{"compound": "HfTiFe4", "space_group": "F-43m", "method": "GAM", "remark": "doubtful", "volume per atom [Å³/atom]": 14}
{"compound": "PbSn₄SeTe₄", "space_group": "I4mm", "system": "biaxial ε∥ = +1%, (100) plane", "method": "GGA-PBEsol", "strain energy per atom [meV/atom]": 1.575, "mean biaxial stress (tension positive) [GPa]": 0.769}
{"compound": "Mg₂NiO₃", "space_group": "Immm", "system": "-1.5% uniaxial deformation along [100]", "method": "r²SCAN", "largest normal-mode wavenumber at the simulation cell's Brillouin-zone center [cm⁻¹]": 574.9, "maximum site-projected spin moment [μ_B]": 1.635, "strain energy per atom [meV/atom]": 2.096, "tension-positive uniaxial stress [GPa]": -4.911}
{"compound": "TaZr₂", "space_group": "P6/mmm", "method": "GGA-PBEsol", "bulk modulus B [GPa]": 131}
{"compound": "zinc blende aluminum antimonide", "method": "PET-OMat-S+D3(BJ) (machine-learned potential)", "average lattice thermal conductivity at 300 K [W m⁻¹ K⁻¹]": 40.01, "directionally averaged lattice thermal conductivity at 300 K without isotope scattering [W m⁻¹ K⁻¹]": 40.72, "observed": "thermal conductivity = 0.56 W/(cm K) (zincblende, 300 K)"}
{"compound": "ordered Cd₀.₇₅Hg₀.₂₅O", "space_group": "Pm3̄m", "method": "r²SCAN", "volume per atom [Å³/atom]": 13}
{"compound": "ZrTi5Zn2In4", "space_group": "I4mm", "method": "BEEF-vdW", "heat of formation [eV/atom]": -0.1}
{"compound": "TiSi₂C₃", "space_group": "P3m1", "method": "optB88-vdW", "remark": "doubtful", "me* [m_0]": 1.16}
{"compound": "Sn₃Pb₅O₁₂", "space_group": "P1", "system": "+1% biaxial strain parallel to (001), zero out-of-plane strain", "method": "GGA-PBEsol", "lowest zone-center optical phonon frequency (negative if imaginary) [cm⁻¹]": 40.35}
{"compound": "ZrTiOSe", "space_group": "P6̄m2", "method": "MACE-MPA-0 (machine-learned potential)", "single-crystal elastic constant C44 [GPa]": 90.00, "isotropic Poisson ratio (VRH)": 0.325, "polycrystalline longitudinal sound velocity [km s⁻¹]": 6.095, "polycrystalline transverse sound velocity [km s⁻¹]": 3.104, "Debye temperature derived from elastic moduli [K]": 420.4}
{"compound": "alpha-PbO2-type SnO2", "space_group": "Pbcn", "system": "+2.4% biaxial strain in the (001) plane", "method": "GGA-PBEsol", "volume per atom [Å³/atom]": 12, "observed": "unstrained SnO2 (P42/mnm): volume = 11.92 Å³/atom (diffraction)"}
{"compound": "HfZr4Se10", "space_group": "P-3m1", "system": "+3% uniaxial strain along [11-20], other dimensions held", "method": "HSE", "calculated electronic band gap [eV]": 1.0}
{"compound": "Ti₃Ir₂Ga₃", "space_group": "P6̄2m", "method": "r²SCAN", "remark": "doubtful", "e-ph resistivity at 300 K (I ∥ ab) [μΩ cm]": 112.4, "ρph(300 K) along c [μΩ cm]": 62.07, "electron-phonon coupling constant λ": 0.325, "mean free path le of conduction electrons at 300 K [nm]": 4.815}
{"compound": "AgCNS", "space_group": "C2/c", "system": "under 12 GPa", "method": "HLE17", "calculated electronic band gap [eV]": 2.6, "observed": "AgCNS (C2/c): band gap = 3.4 eV (powder, nanostructure, diffuse reflectance)"}
{"compound": "Cs₂RbAsF₆", "space_group": "Fm3̄m", "system": "+1.6% uniaxial deformation along [110]", "method": "PET-MAD-S 1.6 (machine-learned potential)", "strain energy per atom [meV/atom]": 0.436, "tension-positive uniaxial stress [GPa]": 0.427}
{"compound": "LaYAg₂Te₄", "space_group": "P2₁", "method": "optB88-vdW", "calculated electronic band gap [eV]": 0.9}
{"compound": "kesterite AgCuZnSnSe₄", "method": "LAK", "remark": "doubtful: it includes the strain energy of another functional's geometry", "heat of formation [eV/atom]": -0.5}
{"compound": "ordered Ga₀.₂₅Al₀.₂₅In₀.₅As", "space_group": "P2/m", "method": "LDA", "remark": "doubtful: it includes the strain energy of another functional's geometry", "heat of formation [eV/atom]": -0.1}
{"compound": "Zn₂HgAsI₃", "space_group": "Pm", "system": "biaxial ε∥ = +1.6%, (010) plane", "method": "sX-LDA", "calculated minimum direct band gap [eV]": 1.305}
{"compound": "HfMoGe", "space_group": "Pnma", "system": "+4.5% biaxial strain in the (100) plane", "method": "GGA-PBEsol", "remark": "without LO-TO splitting", "highest Γ-point phonon frequency [cm⁻¹]": 271}
{"compound": "MgHfN₂", "space_group": "R3̄m", "system": "under 10 GPa", "method": "WC", "calculated minimum direct band gap [eV]": 2.170}
{"compound": "ordered Hf₀.₇₅Zr₀.₂₅TaN", "space_group": "I4mm", "method": "BEEF-vdW", "average DOS within approximately ±0.4 eV of the Fermi level [states/eV per atom]": 0.480, "energy of mixing ΔE_mix (reference states: ZrTaN and HfTaN, both in space group P4/nmm) [meV/atom]": 1.274}
{"compound": "PtNiCuAl3", "space_group": "P3m1", "system": "-2.4% uniaxial strain along [1-100]", "method": "HSE", "average DOS within approximately ±0.2 eV of the Fermi level [states/eV per atom]": 0.198, "tension-positive uniaxial stress [GPa]": -4.697}
{"compound": "Rb₂LuSbTe₄", "space_group": "P2/m", "method": "MGGAC", "remark": "doubtful", "me* [m_0]": 0.27}
{"compound": "ordered Hg₀.₅Zn₀.₅S₀.₅Te₀.₅", "space_group": "R3m", "method": "Stillinger-Weber (force field)", "Hill shear modulus [GPa]": 23.38, "modulus of elasticity (Hill average) [GPa]": 63.03, "single-crystal elastic constant C11 [GPa]": 106.2, "single-crystal elastic constant C12 [GPa]": 56.64, "single-crystal elastic constant C13 [GPa]": 48.84, "single-crystal elastic constant C33 [GPa]": 102.2}
{"compound": "Ga3AlN3As", "space_group": "Pm", "method": "SOGGA11", "heat of formation [eV/atom]": -0.3}
{"compound": "BeHF", "space_group": "I2₁2₁2₁", "system": "biaxial ε∥ = -3%, (100) plane", "method": "r²SCAN", "calculated minimum direct band gap [eV]": 7.235}
{"compound": "CdCu₂Zn₄", "space_group": "I4/mmm", "method": "PET-OMAD-S (machine-learned potential)", "lowest zone-center optical phonon frequency (negative if imaginary) [cm⁻¹]": 62.01}
{"compound": "BiSbAs₂", "space_group": "R3m", "system": "ε = +1% along [11̄00], all other strain components zero", "method": "r²SCAN+D3(BJ)", "average DOS within approximately ±0.2 eV of the Fermi level [states/eV per atom]": 0.145, "strain energy per atom [meV/atom]": 0.774, "tension-positive uniaxial stress [GPa]": 0.904}
{"compound": "WCuAl", "space_group": "P4/nmm", "method": "MACE-MPA-0 (machine-learned potential)", "largest normal-mode wavenumber at the simulation cell's Brillouin-zone center [cm⁻¹]": 261.5}
{"compound": "SrPt₂Zn₃", "space_group": "P6/mmm", "method": "r²SCAN", "average DOS within approximately ±0.2 eV of the Fermi level [states/eV per atom]": 0.330}
{"compound": "Zr₃Mg", "space_group": "Pmmm", "method": "GGA-PBEsol", "heat of formation [eV/atom]": 0.0}